Computed values

Calculations on an ultrathin sheet of rhombohedral CdGeSe$_{3}$ (R3m, rhombohedral) (number of layers: 3) with optB86b-vdW (remark: doubtful) yield a workfunction of 6.4 eV. With DFT (LDA), we obtain for the (111) surface of Sc3Al (Pm-3m) (12.6 Å film) a workfunction of 3.9 eV. With DFT-PBE, we obtain for a (11-20)-oriented film of calcium subnitride (Ca$_{2}$N) (about 9 Å thick, with magnesium in place of the outermost calcium) (remark: doubtful: the cell isn't fully relaxed) a workfunction of 3.2 eV. With PBE+SOC, we obtain for the (0001) face of trigonal tellurium (P3$_{1}$21, trigonal) (9.9-Å-thick slab) a workfunction of 4.6 eV. As measured, Te (P3121) has a work function of 4.95 eV. With PW91, we obtain for the (100) surface of Pt2GeSi (Pmn21) (9.1 Å film) a workfunction of 4.8 eV. Calculations on Se substituting for Br in a sheet of Ca2CuO2Br2 (1 in 8) with r2SCAN+SOC (remark: doubtful) yield a workfunction of 5.7 eV. Calculations on the (111) face of face-centered cubic elemental ruthenium (8.7-Å-thick slab) with revPBE yield a workfunction of 4.8 eV. As measured, Ru (hexagonal close packed, P63/mmc) has a work function of 4.71 eV. Calculations on the (001) face of monoclinic CuNi (C2/m, monoclinic) (16.8-Å-thick slab) with DFT (LDA) yield a workfunction of 5.0 eV. With DFT-PBEsol, we obtain for the (100) surface of Nb4CN2 (I-4m2) (6.6 Å film) a workfunction of 3.4 eV. Calculations on the (100) face of löllingite-type ruthenium diarsenide (8.1-Å-thick slab) with DFT-PBEsol yield a workfunction of 4.8 eV. Calculations on the (0001) face of hexagonal AgLi$_{3}$ (P6$_{3}$/mmc, hexagonal) (4.6-Å-thick slab) with RPBE yield a workfunction of 3.3 eV. Calculations on the (001) face of orthorhombic ReW$_{2}$ (Fmmm, orthorhombic) (13.2-Å-thick slab) with DFT (LDA) yield a workfunction of 5.2 eV. Calculations on the (100) face of orthorhombic CrCS (Pmn2$_{1}$, orthorhombic) (5.8-Å-thick slab) with DFT-PBE (remark: doubtful) yield a workfunction of 5.0 eV. With MS2, we obtain for the (001) face of monoclinic Ta$_{3}$Ge$_{4}$Si$_{2}$ (C2, monoclinic) (20.0-Å-thick slab) a workfunction of 4.4 eV. Calculations on the (11-20) face of trigonal CuCdS$_{2}$ (P3m1, trigonal) (7.6-Å-thick slab) with DFT-PBEsol yield a workfunction of 5.7 eV. Calculations on a (101)-oriented film of barium iron arsenide (BaFe$_{2}$As$_{2}$) (about 8 Å thick, with bismuth in place of the outermost arsenic) with DFT (LDA) (remark: doubtful: the cells may be in different spin or electronic states, so their differences needn't come from the stated change) yield a workfunction of 3.8 eV.